Computed values

Crystal & Symmetry & System & Functional & Remark & Result & measured \\
\hline
InGaCuO4 & R3m & +1% uniaxial strain along [0001] & GGA-PBEsol & - & volume per atom 11.6 Å³/atom & - \\
Cl$_{6}$Na$_{3}$Sc & P2$_{1}$/c & biaxially strained by -2.4% in the (001) plane & PET-OMAD-S (machine-learned potential) & - & volume per atom 22.7 Å³/atom & - \\
Co6PtNi & P-6m2 & - & LDA & - & magnetic moment 1.34 Bohr magnetons per atom & - \\
CrNiAs & P-62m & +4.5% shear strain between [11-20] and [1-100] & GGA-PBE & - & N(E) within ~0.2 eV of E$_{F}$ 0.520 states/eV per atom; spin polarization near E$_{F}$ 46.57 %; largest local spin magnetic moment μ$_{spin}$ 2.628 μ_B & unstrained CrNiAs (P-62m): ordered moment = 1.25 μB (powder, for Cr, neutron diffraction) \\
PdPtGe & Pm & -0.8% biaxial strain in the (010) plane & PET-OMAD-S (machine-learned potential) & - & strain energy per atom 0.456 meV per atom; mean biaxial stress (tension positive) -0.676 GPa & - \\
L12 Rh$_{3}$V & - & - & GGA-PBEsol & - & N(E) within ~0.2 eV of E$_{F}$ 0.602 states/eV per atom; Fermi velocity averaged over the Fermi surface 4.776 10⁵ m/s & - \\
MgNi$_{2}$O$_{4}$ & I4$_{1}$/amd & - & r²SCAN & - & largest local spin magnetic moment μ$_{spin}$ 0.900 μ_B & - \\
InN$_{3}$Y$_{2}$ & P$\bar{3}$m1 & - & PET-OMat-S (machine-learned potential) & - & bulk modulus 151 GPa & - \\
Al$_{2}$HfO$_{6}$Pb & R32 & - & HSE06@PBE & - & calculated minimum direct band gap 4.624 eV & - \\
ordered Mg$_{0.75}$Zn$_{0.25}$Se & P$\bar{4}$3m & - & PET-OMat-S (machine-learned potential) & - & volume per atom 26.1 Å³/atom & - \\
CoMo$_{2}$ & Fm$\bar{3}$m & P = 2.5 GPa & GGA-PBEsol & not the ground state & N(E) within ~0.2 eV of E$_{F}$ 1.347 states/eV per atom; Fermi velocity averaged over the Fermi surface 3.264 10⁵ m/s & - \\
ordered Sn$_{0.25}$Ge$_{0.25}$Si$_{0.5}$O$_{2}$ & Imm2 & biaxially strained by -2% in the (010) plane & r²SCAN & - & calculated bandgap 4.02 eV & - \\
In4PAsSb2 & P3m1 & -2.25% biaxial strain in the (0001) plane & GGA-PBE & - & volume per atom 31.4 Å³/atom & - \\
ordered Hf$_{0.5}$Zr$_{0.5}$S$_{2}$ & C2/m & - & rev-vdW-DF2 & - & a-axis lattice constant 13.23 angstrom; lattice parameter b 3.633 angstrom; lattice constant c 6.293 angstrom; ρ 4.970 g/cm³; mean nearest-neighbour distance 2.546 angstrom; lattice angle β of the conventional cell 118.4 deg & - \\
ordered Zr$_{0.25}$Ti$_{0.75}$O$_{2}$ & P3m1 & - & GGA-PBE & - & volume per atom 26.2 Å³/atom & - \\
GaMnCu$_{2}$Te$_{4}$ & I$\bar{4}$ & -1.6% biaxial strain in the (001) plane & GGA-PBEsol & - & N(E) within ~0.2 eV of E$_{F}$ 0.281 states/eV per atom; spin polarization near E$_{F}$ 98.66 %; largest local spin magnetic moment μ$_{spin}$ 3.754 μ_B; strain energy per atom 1.868 meV per atom; mean biaxial stress (tension positive) -0.771 GPa & - \\
ordered Zn$_{0.875}$Cd$_{0.125}$S & P3m1 & at the lattice parameters of MgZn$_{7}$S$_{8}$ & HSE06@PBE & - & calculated bandgap 3.05 eV & - \\
ordered Cd$_{0.5}$Zn$_{0.5}$O & Cm & - & GGA-PBE & - & shortest O–neighbor distance in the first coordination shell 1.985 angstrom; largest O–ligand distance in the first coordination shell 2.225 angstrom & - \\
ordered AlP$_{0.5}$As$_{0.5}$ & P$\bar{4}$m2 & uniaxial [110] strain of -1% & r2SCAN+rVV10 & - & volume per atom 21.4 Å³/atom & - \\
O$_{6}$Pb$_{2}$SnTi & Pmm2 & biaxially strained by +0.5% in the (010) plane & GGA-PBE & - & calculated minimum direct band gap 1.850 eV & - \\
Rh$_{3}$W & P6$_{3}$/mmc & - & PET-OMat-S (machine-learned potential) & - & ΔE$_{f}$ -0.30 eV per atom & - \\
GeMnPt & P6$_{3}$/mmc & - & PET-OMat-S (machine-learned potential) & - & Voigt–Reuss–Hill shear modulus 30.68 GPa; isotropic Young's modulus in the Voigt–Reuss–Hill (VRH) scheme 84.10 GPa; elastic constant C$_{11}$ 202.0 GPa; elastic constant C$_{12}$ 136.2 GPa; elastic constant C$_{13}$ 69.02 GPa; elastic constant C$_{33}$ 110.4 GPa & - \\
novgorodovaite (CaCH$_{2}$O$_{3}$Cl) & - & (001) in-plane biaxial strain of -1.5%, no out-of-plane cell relaxation & GGA-PBEsol & doubtful & harmonic average of the effective mass of holes over crystal directions 2.654 m₀ & - \\
ordered Zr$_{0.5}$Ti$_{0.5}$O$_{2}$ & Cmmm & - & GGA-PBEsol & - & volume per atom 11.5 Å³/atom & - \\